Pb2SnHfO6 [R3m]; r²SCAN+rVV10; calculated Eg (direct) 3.407 eV
In4SeS3 [P3m1]; PBE+D3(BJ); calculated Eg (direct) 0.668 eV
CsAlO₂ [#227], +2% biaxial strain in (001), no Poisson relaxation; HSE06@PBE; calculated Eg (direct) 5.874 eV
LaCN₂Cl [#11], under biaxial strain of +4.5% in the (001) plane; DFT-r2SCAN; calculated Eg (direct) 4.154 eV
zinc-blende AlP, same cell size and shape as GaP; HSE06@PBE; calculated Eg (direct) 4.321 eV; vs measured: unstrained AlP (F-43m): smallest direct gap = 3.6 eV (298 K)
CuGaW₂O₈ [#3], under biaxial strain of +1.5% in the (100) plane; PBEsol0; calculated Eg (direct) 2.088 eV
ordered Ge₀.₅Si₀.₅O₂ [#65]; DFT-PBEsol; calculated Eg (direct) 3.182 eV
SrPbSiGeO6 [Pmmm], +3% biaxial strain in the (001) plane; HSE06+D3(BJ) (remark: doubtful: the step to a band edge, which was taken from another method's bands, may not hold here); calculated Eg (direct) 2.045 eV
Ba₂TiSnO₆ [#123], under biaxial strain of -2.25% in the (001) plane; DFT-HSE06; calculated Eg (direct) 4.575 eV
tetragonal perovskite BaTiO₃; PBE+SOC; calculated Eg (direct) 2.224 eV; vs measured: smallest direct gap = 3.13 eV (tetragonal, single crystal, 298 K, from k^2 extrapolation, optical absorption edge)
La₂CrO₆ [#121], under biaxial strain of -1% in the (001) plane; WC; calculated Eg (direct) 2.577 eV; vs measured: unstrained La2CrO6 (C2/c): band gap = 2.39 eV (powder, diffuse reflectance absorption edge)
ordered Al₁.₅Ga₀.₅S₃ [#146]; GW (G₀W₀@PBE); calculated Eg (direct) 3.108 eV
PbSi₅N₈ [#166], under biaxial strain of +3% in the (0001) plane; DFT-PBEsol; calculated Eg (direct) 0.914 eV
Pb3Ti2SnO9 [Cm], +1.5% shear strain between [001] and [010]; DFT-r2SCAN; calculated Eg (direct) 3.009 eV
ordered AlP₀.₂₅As₀.₇₅ [#215], under uniaxial strain of -1% in the [001] direction; PBEsol+SOC; calculated Eg (direct) 1.083 eV
AlGaN2 [P3m1], on the lattice of AlInN2; DFT-PBE; calculated Eg (direct) 1.515 eV
Al₃As₂Sb [#156]; DFT-PBEsol; calculated Eg (direct) 0.516 eV
Y₂ScGaAlN₅ [#8], under uniaxial strain of +1.5% in the [100] direction; B3LYP; calculated Eg (direct) 2.937 eV
TiMoS₄ [#187], uniaxially strained by -1.5% along [11̄00], zero transverse strain; GFN1-xTB (tight binding) (remark: doubtful: it relaxed to a cell whose proportions differ from the given one's by over 8%); calculated Eg (direct) 0.431 eV
ScNbO₄ [#115]; DFT-PBEsol; calculated Eg (direct) 2.042 eV; vs measured: ScNbO4 (monoclinic wolframite-type, P2/c): band gap = 4.8 eV (powder, UV-vis diffuse reflectance)
ordered Mg₀.₅Zn₀.₅O [#8]; HSE06@PBE; calculated Eg (direct) 3.886 eV; vs measured: Mg0.5Zn0.5O (alloy, P63mc): band gap = 4.5 eV (film)
Ruddlesden-Popper Sr2SnO4 [I4/mmm], +1.5% biaxial strain in the (001) plane; GW (G₀W₀@PBE); calculated Eg (direct) 4.400 eV; vs measured: unstrained Sr2SnO4 (Cmce): optical gap = 4.6 eV (roughly, at an unstated temperature, by optical absorption)
ordered PbHf₀.₅Ti₀.₅O₃ [#123], pressure: 6 GPa; WC; calculated Eg (direct) 1.608 eV
ordered HfS₁.₄Se₀.₆ [#156]; PBE0@PBE; calculated Eg (direct) 2.524 eV
RbLaF₄ [#166], under biaxial strain of +1.6% in the (0001) plane; DFT-r2SCAN; calculated Eg (direct) 7.441 eV
ordered NaGeCl₁.₅Br₁.₅ [#115]; MS2; calculated Eg (direct) 0.384 eV
WMoS4, sheet, +3% uniaxial strain in its plane, at right angles to a shortest lattice vector; DFT-PBE; calculated Eg (direct) 1.693 eV
ordered Zn₀.₅Cd₀.₅Ga₀.₅Al₁.₅O₄ [#160], under biaxial strain of -0.75% in the (0001) plane; HSE06@PBE; calculated Eg (direct) 4.587 eV
Ga₅NP₃As [#44]; PBE0; calculated Eg (direct) 1.932 eV
GeSiN2 [R3m]; DFT (LDA); calculated Eg (direct) 2.177 eV
In₂GaAl₃N₆ [#157]; HSE06@PBE; calculated Eg (direct) 2.535 eV
YLuSi₂O₇ [#5], pressure: 3 GPa; DFT-r2SCAN; calculated Eg (direct) 5.448 eV